Calculations on TiPBr (space group P-6m2, #187) (+1.5% biaxial (0001) strain at constant perpendicular cell length) with vdW-DF2 (remark: without LO-TO splitting) yield a highest zone-center phonon frequency of 400 cm-1. Calculations on HfGeO4 (space group I4_1md, #109) (in the HfSnO4 lattice) with GGA-PBE (remark: without LO-TO splitting) yield a highest zone-center phonon frequency of 681 cm-1. Calculations on a free-standing 2D crystal of GaSe (under an in-plane biaxial strain of +2%) with r2SCAN meta-GGA (remark: without LO-TO splitting) yield a highest zone-center phonon frequency of 301 cm-1. Experimentally, YNaCs2Cl6 (Fm-3m) has a highest zone-centre phonon of 285 cm⁻¹ (Raman spectroscopy). Calculations on elpasolite YNaCs2Cl6 with GGA-PBEsol (remark: without LO-TO splitting) yield a highest zone-center phonon frequency of 285 cm-1. Calculations on InAlSb2 (space group P3m1) (on the lattice of GaAlSb2) with GGA-PBEsol (remark: without LO-TO splitting) yield a highest zone-center phonon frequency of 337 cm-1. Calculations on TiIn2SrO6 (space group R32, #155) with BLYP (remark: without LO-TO splitting) yield a highest zone-center phonon frequency of 632 cm-1. With DFT-LDA, we obtain for Al2Ga2As3Sb (space group Pm, #6) (remark: without LO-TO splitting) a highest zone-center phonon frequency of 368 cm-1. With MACE-MPA-0 (machine-learned potential), we obtain for RbLuAsI (space group R3m) (remark: without LO-TO splitting) a highest zone-center phonon frequency of 159 cm-1. With GGA-PBE, we obtain for CdHgSeTe (space group Pmm2, #25) (remark: without LO-TO splitting) a highest zone-center phonon frequency of 157 cm-1. With PET-OMAD-S (machine-learned potential), we obtain for Al2Ga3BN6 (space group P3m1, #156) (remark: without LO-TO splitting) a highest zone-center phonon frequency of 1093 cm-1. Calculations on CuGaCl4 (space group C2/m) with MACE-MPA-0+D3(BJ) (machine-learned potential) (remark: without LO-TO splitting) yield a highest zone-center phonon frequency of 275 cm-1. When ScN (Fm-3m) is measured, the highest zone-centre phonon is 340.7 cm⁻¹ (film, spectroscopic ellipsometry). With WC, we obtain for rocksalt ScN (remark: without LO-TO splitting) a highest zone-center phonon frequency of 309 cm-1. Calculations on W2MoN3 (space group P-6m2) with SevenNet-l3i5 (machine-learned potential) (remark: without LO-TO splitting) yield a highest zone-center phonon frequency of 580 cm-1. Calculations on ZrHfSi8C10 (space group Cm, #8) with PET-OMat-S (machine-learned potential) (remark: without LO-TO splitting) yield a highest zone-center phonon frequency of 843 cm-1. Calculations on AgBF4 (space group Cmcm, #63) with r2SCAN meta-GGA (remark: without LO-TO splitting) yield a highest zone-center phonon frequency of 1069 cm-1. Calculations on beta-MgCl2 ((0001) biaxial strain, ε = +1%) with DFT-LDA (remark: without LO-TO splitting) yield a highest zone-center phonon frequency of 347 cm-1. Calculations on Cd3Hg2S2Te3 (space group Cm) with Stillinger-Weber (force field) (remark: without LO-TO splitting) yield a highest zone-center phonon frequency of 344 cm-1. Experimentally, unstrained TiBaO3 (tetragonal perovskite, P4mm) has a highest zone-centre phonon of 520 cm⁻¹ (powder, 300 K, Raman spectroscopy). Calculations on cubic perovskite TiBaO3 (shear strain of +1.5% between the [110] and [001] directions) with GGA-PBEsol (remark: without LO-TO splitting) yield a highest zone-center phonon frequency of 473 cm-1. With DFT-LDA, we obtain for NiRb2Te2 (space group Immm, #71) (shear strain of +3% between the [100] and [010] directions) (remark: without LO-TO splitting) a highest zone-center phonon frequency of 257 cm-1. With GGA-PBEsol, we obtain for SnSi3 (space group R3m) (on the lattice of GeSi3) (remark: without LO-TO splitting) a highest zone-center phonon frequency of 530 cm-1. Calculations on PbCdSeTe (space group P3m1, #156) with GGA-PBE (remark: without LO-TO splitting) yield a highest zone-center phonon frequency of 157 cm-1. As measured, unstrained GeO2 (rutile-type, P42/mnm) has a highest zone-centre phonon of 873 cm⁻¹ (300 K, micro-Raman spectroscopy). Calculations on ideal β-cristobalite GeO2 (in the TiO2 lattice) with GGA-PBEsol (remark: without LO-TO splitting) yield a highest zone-center phonon frequency of 830 cm-1. With PET-OMAD-S (machine-learned potential), we obtain for GaIn3NSb3 (space group Pmm2, #25) (remark: without LO-TO splitting) a highest zone-center phonon frequency of 348 cm-1. With PET-OMAD-S+D3(BJ) (machine-learned potential), we obtain for InSbSeTe2 (space group P2_1/m, #11) (remark: without LO-TO splitting) a highest zone-center phonon frequency of 174 cm-1.